DFT results

| compound | space group | lab value | method | result |
|---|---|---|---|---|
| Pb2SnSe3 | No. 139 | - | PBEsol | bulk elastic modulus 54 GPa |
| GaAl2P2N | No. 8 | - | PET-OMat-S (machine-learned potential) | shear modulus (VRH average) 57.96 GPa; E_Hill 145.6 GPa; ν_VRH 0.256; estimated Vickers hardness (empirical correlation) 8.751 GPa; polycrystalline P-wave velocity 7.350 km s⁻¹; polycrystalline shear wave velocity 4.209 km s⁻¹ |
| Al | I41/amd | - | PBEsol | ρλ perpendicular to the c-axis 5.061 10⁻¹⁶ Ω m²; (ρλ)_c 4.325 10⁻¹⁶ Ω m² |
| face-centered cubic La | - | volume 37.03 Å³/atom (diffraction) | PBEsol | average volume per atom 34 Å3/atom |
| BaCu2O2 | No. 139 | - | MACE-MPA-0 (machine-learned potential) | lowest ω_opt(Γ) (< 0 if imaginary) -172.5 cm⁻¹ |
| B2SbP | No. 115 | - | PBEsol | effective mass of electrons 0.30 mₑ |
| diamond cubic Si | No. 227 | longitudinal speed of sound 9.04 km/s, transverse speed of sound 5845 m/s (diamond, 298 K), Debye temperature 649 K (0 K, from elastic constants) | PBEsol | polycrystalline P-wave velocity 8.695 km s⁻¹; polycrystalline shear wave velocity 5.145 km s⁻¹; Debye temperature derived from elastic moduli 624.7 K |
| rock salt SnTe | - | volume 31.11 Å³/atom (diffraction) | LDA | average volume per atom 30 Å3/atom |